Compound; Space group; System; Theory; Remark; Result; observed
L10 NiFe; #123; Nb-on-Ni substitution (Nb_Ni), substitution level 1/16; DFT-r2SCAN; doubtful; total spin magnetic moment of the cell 53.65 μ_B; -
rhombohedral MgZrO3 (10-11) surface; #148; film thickness 8.8 Å; DFT (LDA); doubtful: it includes the strain energy of another functional's geometry; surface energy σ 1.63 J m⁻²; -
rhombohedral ordered Cd0.6Zn0.4Se0.2Te0.8; #160; neutral Te vacancy (V_Te) (site 3 of 4), 40 atoms per supercell, pure elements as reference; DFT-PBEsol; -; E_form 2.84 eV; -
monoclinic NaPb2O6I; #14; Cl-on-O substitution (Cl_O) (site 1 of 3), substitution level 1/24; DFT-HSE06; -; energy of substitution 1.82 eV; -
tetragonal Sr2Ca3Bi2O2; #115; -; DFT-r2SCAN; -; electron effective mass m* 0.21 m₀; -
tetragonal MgCu2SnSe4; #111; S-on-Se substitution (S_Se), substitution level 1/16; DFT (LDA); doubtful: the average over energy may be far from the value at the Fermi level itself, and can even change the other way; DOS near E_F (about ±0.4 eV) 0.231 states/eV per atom; -
tetragonal PtTe; #131; -; OFR2; -; DOS near E_F (about ±0.2 eV) 0.128 states/eV per atom; -
tetragonal Ga2Te5; #87; vanadium-on-Ga substitution, substitution level 1/8; DFT-HSE06; -; "computed largest E_g near the Fermi energy 1.386 eV; computed HOMO-LUMO gap 1.386 eV; total spin magnetic moment of the cell 2 μ_B; maximum atom-resolved spin moment 2.139 μ_B"; Ga2Te5 (I4/m): smallest direct gap = 1.36 eV (film, optical absorption corrected for scattering)